orthorhombic Ti₄GaAl₃ (Pmmm), +1.5% biaxial strain in the (010) plane
functional: LDA
D(EF): 0.889 states/eV per atom

monoclinic AlInGa₄P₄As₂ (Cm), +2% biaxial strain in the (100) plane, other dimensions held
functional: HSE06
calculated band gap Eg: 1.76 eV

trigonal Mg₂SnO₄ (P3̄m1)
functional: rigid-ion Morse (force field)
remark: without LO-TO splitting
highest-frequency Γ mode without LO–TO splitting: 808 1/cm

hexagonal Ru₂P (P6̄2m)
functional: SevenNet-l3i5 (machine-learned potential)
bulk modulus B0: 252 GPa

rhombohedral Ca₄MnO₆ (R3̄c)
functional: PBE+U
net spin moment: 0.00 Bohr magnetons per atom

Ta2PdS6 (C2/m), +1.5% uniaxial strain along [010]
functional: PBE+D3(BJ)
unit cell dimension a: 11.54 angstrom
cell length b: 3.294 angstrom
c lattice constant: 9.818 angstrom
mass per unit volume: 6.473 g/cm^3
⟨dNN⟩: 2.403 angstrom
min. Ta–1NN distance: 2.482 angstrom
measured: Ta2PdS6 (C2/m): a = 11.787, b = 3.272, c = 9.971 Å (diffraction, on the paper's own axes)

monoclinic In₂Ga₃As₂Sb₃ (Cm)
functional: PET-OMat-S (machine-learned potential)
bulk modulus B0: 44 GPa

InGa2N3 (C222)
functional: PBE0
calculated minimum direct band gap: 2.577 eV

Bi2Te3 (R-3m), -0.8% biaxial strain in the (0001) plane
functional: GFN1-xTB (tight binding)
remark: without LO-TO splitting
highest-frequency Γ mode without LO–TO splitting: 178 1/cm
measured: unstrained Bi2Te3 (tetradymite, R-3m): highest zone-centre phonon 134 cm⁻¹ (Raman spectroscopy)

CaBi2O6 (P42/mnm)
functional: PBE
mass per unit volume: 6.902 g/cm^3
⟨dNN⟩: 2.173 angstrom
unit cell dimension a: 5.092 angstrom
c lattice constant: 10.28 angstrom
average distance from the Ca site to its 6 nearest neighbors: 2.307 angstrom

tetragonal SnO₂ (P4₂/nmc)
functional: PBEsol
mh* (harmonic average over directions): 1.048 m_0

hexagonal Hf₂Al₃C₄ (P6₃/mmc)
functional: r²SCAN
unit cell dimension a: 3.324 angstrom
c lattice constant: 22.05 angstrom
mass per unit volume: 7.647 g/cm^3
⟨dNN⟩: 2.095 angstrom
min. Al–1NN distance: 1.919 angstrom
longest Al bond length in the first coordination shell: 2.041 angstrom

CdGeP₂ chalcopyrite, +1.5% uniaxial strain along [100]
functional: PBEsol
volume: 22.3 Å³/atom
measured: unstrained CdGeP2 (I-42d): volume 22.15 Å³/atom (diffraction)

B2 NiMn (Pm3̄m)
functional: PBEsol
unit cell dimension a: 2.871 angstrom
mass per unit volume: 7.978 g/cm^3
⟨dNN⟩: 2.486 angstrom
min. Mn–1NN distance: 2.486 angstrom
longest Mn bond length in the first coordination shell: 2.486 angstrom
measured: a = 2.97 Å (β, cubic, powder, precipitate isolated from aged Fe-Ni-Mn martensite, X-ray diffraction)

monoclinic In₄AsPSb₂ (Pm), -1% uniaxial strain along [100]
functional: PBE
unit cell dimension a: 6.264 angstrom
cell length b: 4.506 angstrom
c lattice constant: 9.047 angstrom
mass per unit volume: 5.258 g/cm^3
⟨dNN⟩: 2.679 angstrom
min. In–1NN distance: 2.590 angstrom

WMoN2 (P63/mmc), -1.5% biaxial strain in the (0001) plane
functional: r²SCAN
remark: doubtful
total energy per atom referenced to zero strain: 11.93 meV atom⁻¹

gamma-In₂Se₃ (P6₁)
functional: HSE06@PBE
calculated band gap Eg: 1.82 eV
measured: band gap 1.81 eV (γ)

monoclinic VPt₃S₈ (P2/m), on the lattice of VPt3Se8
functional: PBE+D3(BJ)
net spin moment: 0.10 Bohr magnetons per atom

InGaN2 (R3m), +1% uniaxial strain along [0001]
functional: GFN1-xTB (tight binding)
volume: 15.0 Å³/atom

monoclinic Y₃Sc₄N₇ (C2/m), C2/m order with 48% unlike pairs
functional: LAK
mh* (harmonic average over directions): 0.380 m_0

hexagonal InTe (P6̄m2), on the lattice of InSe
functional: SevenNet-l3i5+D3(BJ) (machine-learned potential)
remark: without LO-TO splitting
highest-frequency Γ mode without LO–TO splitting: 226 1/cm

orthorhombic Cu₃Al (Pmmn)
functional: EAM (force field)
volume: 12.4 Å³/atom

HfSnCl8 (P2), -1.5% uniaxial strain along [100]
functional: PET-MAD-S 1.6+D3(BJ) (machine-learned potential)
volume: 26.8 Å³/atom

monoclinic Sn₃GeO₄ (C2/m), at 6 GPa
functional: PBE0@PBE
calculated band gap Eg: 2.62 eV

rhombohedral Cs₄ZnPAs (R3m)
functional: HSE06@PBE
calculated band gap Eg: 1.40 eV

cubic Na₂MoO₄, +1% biaxial strain in the (001) plane
functional: CHGNet 0.3.0 (machine-learned potential)
volume: 14.3 Å³/atom
measured: unstrained Na2MoO4 (Fd-3m): volume 13.50 Å³/atom (298 K, diffraction)

GaP (F-43m), on the lattice of GaAs
functional: r²SCAN
remark: without LO-TO splitting
highest-frequency Γ mode without LO–TO splitting: 311 1/cm
measured: unstrained GaP (zinc blende, F-43m): highest zone-centre phonon 367 cm⁻¹ (Raman spectroscopy)

tetragonal YReSi (P4/nmm)
functional: PBE
calculated band gap Eg: 0.00 eV

Sc2InGa3N6 (Amm2)
functional: LDA
calculated band gap Eg: 0.50 eV

rhombohedral NaAg₄Sb₂ (R3̄m), +1.5% uniaxial strain along [1-100]
functional: PBEsol
volume: 21.9 Å³/atom

triclinic MgCd₂HgS₄ (P1), P1 order with 67% unlike pairs
functional: MACE-MPA-0 (machine-learned potential)
formation energy: -0.71 eV atom⁻¹

zinc-blende SiSn
functional: SCAN
mh* (harmonic average over directions): 0.105 m_0